Calculated properties

* ScAgGe in P-6m2: GGA-PBEsol mean density of states in a window of roughly ±0.4 eV centred on E_F 0.383 states/eV per atom
* ordered Y3Sc0.5Al0.5N4 in R-3m, V_N× defect (site 1 of 4), 48-atom cell, from the pure elements: r²SCAN E_f 3.72 eV
* NiZn13 in C2/m: HISS mean density of states in a window of roughly ±0.4 eV centred on E_F 0.177 states/eV per atom
* TiPtSe4, two-dimensional (2D) nanosheet: r²SCAN a 3.622 Å, lattice constant b 6.026 Å, vertical height h between the lowest and highest atoms 3.308 Å
* ordered RbNa2As0.5P0.5 in Pmm2: PET-MAD-S 1.6 (machine-learned potential) formation energy -0.45 eV/atom
* Al5P4Sb in I-4, (100) surface, 8.8 Å film: rev-vdW-DF2 computed direct gap E_g,dir 0.756 eV
* Sc4TiAs5(110) surface in I4/m, 11.9 Å film: SCAN+rVV10 E_vac − E_F 3.83 eV
* FeCoPt in Cmcm: GAM computed bandgap energy 0.00 eV
* Ge7Si5 in Pm, Si_Ge× defect (site 7 of 7), 24-atom cell, Si-rich: DFT-LDA (remark: doubtful: it includes the strain energy of another functional's geometry) E_f 0.06 eV
* AlPtPd2 in C2/m: WC mean density of states in a window of roughly ±0.4 eV centred on E_F 0.728 states/eV per atom
* ordered CdSi0.5Ge0.5O3 in R3: HSE ΔH_mix relative to CdSiO3 (R-3) and CdGeO3 (R-3) 5.064 meV per atom
* CsK2Br3 in Immm: HSE formation energy -1.93 eV/atom
* TaMo10 in C2/m: PET-MAD-S 1.6 (machine-learned potential) bulk modulus K 174 GPa
* Cu3Nb2O8 in P-1: SOGGA11 (remark: not the ground state; doubtful: the moment doesn't fit the electron count, so bands are partly filled on this k-mesh) maximum local spin moment 0.613 μB [lab value: ordered moment = 0.89 μB (for Cu, the larger of two copper sites' moments, at 1.6 K, by neutron diffraction, on a powder)]
* GaAl2As3(100) surface in Pmn2_1, 6.0 Å film: optB86b-vdW EA 5.04 eV
* Ag2Cu3Al2 in R3m, C_i× defect, 28-atom cell: r²SCAN max. displacement of host atoms 0.139 Å
* TiTaZnC in R3m: GGA-PBEsol formation energy -0.51 eV/atom
* Ca4Pd2N in I4/mmm, H_N defect, 1 in 5: r²SCAN+rVV10 mean density of states in a window of roughly ±0.4 eV centred on E_F 0.432 states/eV per atom
* δ-Al3Ni2 in P-3m1, As substituting for Al (11-fold site), 1 in 18: HSE mean density of states in a window of roughly ±0.4 eV centred on E_F 0.197 states/eV per atom
* K2Mn3S4 in P2/c, V_S× defect (site 2 of 2), 36-atom cell, from the pure elements: PET-OMat-S (machine-learned potential) (remark: not the ground state) E_f 3.26 eV
* Ba3Nb2S7 in I4/mmm: MS-B86bl mean density of states in a window of roughly ±0.4 eV centred on E_F 0.262 states/eV per atom
* USb in Fm-3m, (110) surface, 8.6 Å film: r²SCAN magnetic moment 1.49 μ_B/atom
* Ti2Co4Al3 in P-3m1, V_Al× defect (14-fold site), 36-atom cell, from the pure elements: GGA-PBEsol E_f 1.64 eV
* Hf2ZrRhAu2Al3 in Amm2: r²SCAN formation energy -0.80 eV/atom
* NbSi(001) surface in P2_13, 10.0 Å film: TM E_vac − E_F 4.02 eV
* Fe2Co3Pt5 in P4/mmm, Ir_Pt defect (site 1 of 3), 5% Ir: GGA-PBEsol a 2.671 Å, unit-cell edge length c 18.41 Å, doped-site bond distance d_avg, averaged over the 12 nearest neighbours 2.614 Å, lattice volume change on a per-atom basis -0.140 %
* Nb3Mo3CoAl in R3, Pd_Co defect, 1 in 4: PET-OMat-S (machine-learned potential) ΔE_sub -0.30 eV
* Al2BP3, (100)-oriented slab, about 7 Å thick (on the ordered crystal's own axes), with As for the outermost P: HISS computed direct gap E_g,dir 1.674 eV
* Sr2YRh4Sb3 in P-4m2, Sb_i× defect, 30-atom cell: HISS mean density of states in a window of roughly ±0.4 eV centred on E_F 0.393 states/eV per atom
* CeTeCl(100) surface in P4/nmm, 6.6 Å film: PBEsol+SOC mean density of states in a window of roughly ±0.2 eV centred on E_F 2.818 states/eV per atom, maximum local spin moment 0.938 μB, maximum on-site orbital magnetic moment (absolute value) 1.204 μB
* YCo4Sn2Ge4(001) surface in I-42m, 8.3 Å film: SevenNet-l3i5 (machine-learned potential) surface energy σ 0.77 J/m²
* dysprosium aluminate perovskite(001) surface, 5.2 Å film: GGA-PBEsol maximum local spin moment 4.801 μB